[GGA-PBEsol] Ca4Ag [No. 87]: electronic DOS in a window of about ±0.2 eV centered on the Fermi energy = 1.025 states/eV per atom, polycrystalline shear modulus in the Voigt-Reuss-Hill approximation = 7.06 GPa, Young's modulus (Voigt–Reuss–Hill average) = 19.19 GPa, elastic constant C11 = 30.35 GPa, elastic constant C12 = 20.92 GPa, elastic constant C13 = 13.53 GPa
[r2SCAN meta-GGA] Ta3Cu2 [No. 139], pressurized to 4 GPa: calculated E_g = 0.00 eV
[PET-OMat-S (machine-learned potential)] MnGaAl2 [No. 139]: polycrystalline shear modulus in the Voigt-Reuss-Hill approximation = 68.95 GPa, Young's modulus (Voigt–Reuss–Hill average) = 170.4 GPa, elastic constant C11 = 206.7 GPa, elastic constant C12 = 91.22 GPa, elastic constant C13 = 36.93 GPa, elastic constant C33 = 226.7 GPa
[r2SCAN meta-GGA] Y2SiMoO8 [I-4]: cell parameter a = 5.032 Å, c-axis length = 11.00 Å, density = 5.125 g/cm^3, mean nearest-neighbor separation = 1.818 Å, shortest Mo nearest-neighbour distance = 1.777 Å, longest Mo bond length in the first coordination shell = 1.777 Å
[rVV10] TaWS3Te [No. 156], uniaxially strained by +3% along [1-100]: average volume per atom = 21.4 Å³/atom
[rVV10] boron tribromide (BBr3) [No. 176], pressurized to 4 GPa: average volume per atom = 24.0 Å³/atom; vs lab value: BBr3 (P63/m) at ambient pressure: volume = 30.65 Å³/atom (diffraction)
[vdW-DF3-opt1] ZrIr2Li [P4/mmm], on the lattice of ZrIr2Zn: electronic DOS in a window of about ±0.2 eV centered on the Fermi energy = 0.574 states/eV per atom
[HSE06 hybrid DFT] YCoNiB2 [I-4m2]: B_0 = 154 GPa
[MACE-MPA-0 (machine-learned potential)] Sr2LuFeO6 [No. 225] (remark: not the ground state): longitudinal acoustic velocity (polycrystalline average) = 5.705 km/s, aggregate shear-wave velocity V_S = 3.158 km/s, θ_D^el = 442.6 K
[optB86b-vdW] Rb4PI [R-3m]: electronic DOS in a window of about ±0.2 eV centered on the Fermi energy = 0.555 states/eV per atom
[r2SCAN meta-GGA] Ca3Mg2Cu2P4 [P-3m1]: formation energy from the elements = -1.05 eV per atom
[HSE06 hybrid DFT] Mg2PbSnSe4 [No. 10] (remark: doubtful): conduction-band effective mass = 0.23 m_e
[r2SCAN meta-GGA] Sr2ZrTiO6 [No. 6]: calculated E_g = 4.34 eV
[GGA-PBEsol] Rb6OTe2 [No. 225], using the Cs6OTe2 cell parameters (remark: without LO-TO splitting): top zone-centre optical mode = 276 cm-1
[HSE06 hybrid DFT] TaCrC [P3m1], +1.5% biaxial strain in the (11-20) plane: calculated E_g = 0.00 eV
[MACE-MPA-0 (machine-learned potential)] Mg4Bi2O [I4/mmm]: elastic constant C44 = 21.99 GPa, ν_H = 0.234, longitudinal acoustic velocity (polycrystalline average) = 3.549 km/s, aggregate shear-wave velocity V_S = 2.091 km/s, θ_D^el = 252.9 K
[r2SCAN+rVV10] ordered HgSe0.5Te0.5 [No. 160]: calculated E_g = 0.00 eV
[r2SCAN meta-GGA] Ta2AuAl [I4/mmm]: basal-plane ρ_e-ph at 300 K = 11.07 uOhm cm, phonon contribution to the c-axis resistivity at 300 K = 27.88 uOhm cm, electron-phonon mass enhancement parameter λ = 0.348, electron mean free path λ (300 K) = 9.561 nm
[r2SCAN meta-GGA] KNaCa2F2Br4 [Amm2]: formation energy from the elements = -2.73 eV per atom
[TM] Nb4Si3GeS4 [I-42m] (remark: doubtful: it includes the strain energy of another functional's geometry): formation energy from the elements = -0.83 eV per atom
[GGA-PBEsol] 2H-silver aluminate (remark: without LO-TO splitting): top zone-centre optical mode = 782 cm-1; vs lab value: AgAlO2 (3-layer polytype, R-3m): highest zone-centre phonon = 711 cm⁻¹ (powder, Raman)
[HSE06 hybrid DFT] Sc3NiGa3Si2 [No. 189] (remark: doubtful: it includes the strain energy of another functional's geometry): formation energy from the elements = -0.75 eV per atom
[GGA-PBEsol] Ta2FeZn3 [No. 166] (remark: not the ground state): electronic DOS in a window of about ±0.4 eV centered on the Fermi energy = 0.884 states/eV per atom, polycrystalline shear modulus in the Voigt-Reuss-Hill approximation = 97.56 GPa, Young's modulus (Voigt–Reuss–Hill average) = 246.7 GPa, elastic constant C11 = 294.0 GPa, elastic constant C12 = 108.4 GPa, elastic constant C13 = 115.6 GPa
[HSE06 hybrid DFT] ordered Cd0.5Hg0.5S [No. 26]: formation energy from the elements = -0.52 eV per atom